Computed values

compound; symmetry; method; remark; result; experiment
strontium manganese zirconium oxide (Sr2MnZrO6); #225; r2SCANh; -; "largest site-resolved magnetic moment 2.52 μ_B; saturation magnetization 0.00 T; lowest energy among non-FM spin configurations, referenced to FM -15 meV per magnetic atom"; -
MgNi4O8; R-3m; HSE06; -; "largest site-resolved magnetic moment 1.71 μ_B; saturation magnetization 0.00 T; lowest energy among non-FM spin configurations, referenced to FM -5 meV per magnetic atom"; -
iron cobalt silicide (Fe6CoSi); #160; r2SCAN; -; "largest site-resolved magnetic moment 2.83 μ_B; saturation magnetization 2.13 T; absolute DOS spin polarization at EF 36 %; lowest energy among non-FM spin configurations, referenced to FM 47 meV per magnetic atom"; -
intermetallic TbMgCo4; #216; r2SCAN; 4f moments left out; "largest site-resolved magnetic moment 1.71 μ_B; saturation magnetization 0.75 T; absolute DOS spin polarization at EF 65 %; lowest energy among non-FM spin configurations, referenced to FM 61 meV per magnetic atom"; saturation moment per atom = 0.4667 μB (powder, 10 K, saturation magnetization)
intermetallic V3Rh5; #38; OFR2; -; "largest site-resolved magnetic moment 1.02 μ_B; saturation magnetization 0.00 T; absolute DOS spin polarization at EF 0.00 %; lowest energy among non-FM spin configurations, referenced to FM -30 meV per magnetic atom"; -
Y2FeRh3; P63/mmc; r2SCAN; -; "largest site-resolved magnetic moment 3.21 μ_B; saturation magnetization 0.00 T; absolute DOS spin polarization at EF 0.00 %; lowest energy among non-FM spin configurations, referenced to FM -35.3 meV per magnetic atom"; -
magnesium cobalt chromium sulfide (Mg2CoCr3S8); #166; r2SCAN; -; "largest site-resolved magnetic moment 2.76 μ_B; saturation magnetization 0.00 T; lowest energy among non-FM spin configurations, referenced to FM -4 meV per magnetic atom"; -
intermetallic Co5Sn7; #107; r2SCAN; -; "largest site-resolved magnetic moment 0.86 μ_B; saturation magnetization 0.00 T; absolute DOS spin polarization at EF 0.00 %; lowest energy among non-FM spin configurations, referenced to FM -19 meV per magnetic atom"; -
Y3RuO7; Amm2; r2SCAN; -; "largest site-resolved magnetic moment 1.52 μ_B; saturation magnetization 0.00 T; lowest energy among non-FM spin configurations, referenced to FM -15 meV per magnetic atom"; -
copper magnesium iridium oxide (CuMg2IrO6); #14; r2SCAN+U; -; "largest site-resolved magnetic moment 1.03 μ_B; saturation magnetization 0.00 T"; -
titanium molybdenum nitride (TiMoN2); #187; r2SCAN; the magnetic order is undecided; "largest site-resolved magnetic moment 0.16 μ_B; saturation magnetization 0.10 T; absolute DOS spin polarization at EF 24 %; lowest energy among non-FM spin configurations, referenced to FM 0.2 meV per magnetic atom"; -
Mo3Mn3B8; Pmm2; r2SCAN; the magnetic order is undecided; "largest site-resolved magnetic moment 2.48 μ_B; saturation magnetization 0.00 T; absolute DOS spin polarization at EF 0.00 %; lowest energy among non-FM spin configurations, referenced to FM -1 meV per magnetic atom"; -